Calculated properties

r2SCAN run on beta-Fe₂PO₅, uniaxial strain ε = +0.5% along [110] finished: unit-cell edge length a = 5.349 angstrom, lattice parameter c = 12.47 angstrom, density = 4.146 g cm⁻³, mean nearest-neighbour distance = 1.726 angstrom, shortest Fe nearest-neighbour distance = 2.054 angstrom, maximum distance from Fe to its first-shell neighbors = 2.070 angstrom; vs lab value: unstrained Fe2PO5 (I41/amd): a = 5.342, c = 12.485 Å (17 K, diffraction); unstrained Fe2PO5 (Pnma): density 4.18 g/cm³ (single crystal, direct density measurement)
PBEsol run on orthorhombic ordered Ta₀.₅Nb₀.₅P (space group Imm2), -1% biaxial strain parallel to (010) finished: unit-cell edge length a = 3.274 angstrom, b = 3.349 angstrom, lattice parameter c = 11.18 angstrom, density = 9.097 g cm⁻³, mean nearest-neighbour distance = 2.503 angstrom, shortest P nearest-neighbour distance = 2.496 angstrom
PBE run on cubic HfOs (space group Pm3̄m), +1% biaxial strain parallel to (111) finished: unit-cell edge length a = 3.267 angstrom, density = 17.56 g cm⁻³, mean nearest-neighbour distance = 2.795 angstrom, shortest Os nearest-neighbour distance = 2.795 angstrom, maximum distance from Os to its first-shell neighbors = 2.841 angstrom, strain along the (111) plane normal = -0.818 %; vs lab value: unstrained HfOs (Pm-3m): a = 3.239 Å (diffraction)
PBE run on orthorhombic ZrAu₄ (space group Pnma) finished: unit-cell edge length a = 5.106 angstrom, b = 4.953 angstrom, lattice parameter c = 14.57 angstrom, density = 15.85 g cm⁻³, mean nearest-neighbour distance = 2.872 angstrom, shortest Au nearest-neighbour distance = 2.838 angstrom; vs lab value: a = 5.006, b = 4.845, c = 14.294 Å (on the paper's own axes)
PBEsol run on delafossite CuInO2 (space group R-3m), -1% biaxial strain in the (10-10) plane finished: unit-cell edge length a = 3.328 angstrom, lattice parameter c = 17.13 angstrom, density = 6.442 g cm⁻³, mean nearest-neighbour distance = 1.902 angstrom, shortest O nearest-neighbour distance = 1.812 angstrom, maximum distance from O to its first-shell neighbors = 1.812 angstrom; vs lab value: unstrained CuInO2 (3-layer polytype, R-3m): a = 3.29, c = 17.39 Å (powder)
PBEsol run on orthorhombic TiVGe₄ (space group F222), -0.8% biaxial strain parallel to (001) finished: unit-cell edge length a = 4.865 angstrom, b = 8.350 angstrom, lattice parameter c = 8.692 angstrom, density = 7.324 g cm⁻³, mean nearest-neighbour distance = 2.585 angstrom, shortest V nearest-neighbour distance = 2.588 angstrom
PBEsol run on AgCuO4 (space group Amm2), at 7.5 GPa finished: unit-cell edge length a = 4.134 angstrom, b = 2.949 angstrom, lattice parameter c = 9.496 angstrom, density = 6.755 g cm⁻³, mean nearest-neighbour distance = 1.965 angstrom, shortest Ag nearest-neighbour distance = 2.014 angstrom
PBEsol run on monoclinic Co₂PdFe (space group P2₁/m), -2.25% biaxial strain parallel to (001) finished: unit-cell edge length a = 5.042 angstrom, b = 2.535 angstrom, lattice parameter c = 7.708 angstrom, density = 9.981 g cm⁻³, mean nearest-neighbour distance = 2.458 angstrom, shortest Fe nearest-neighbour distance = 2.456 angstrom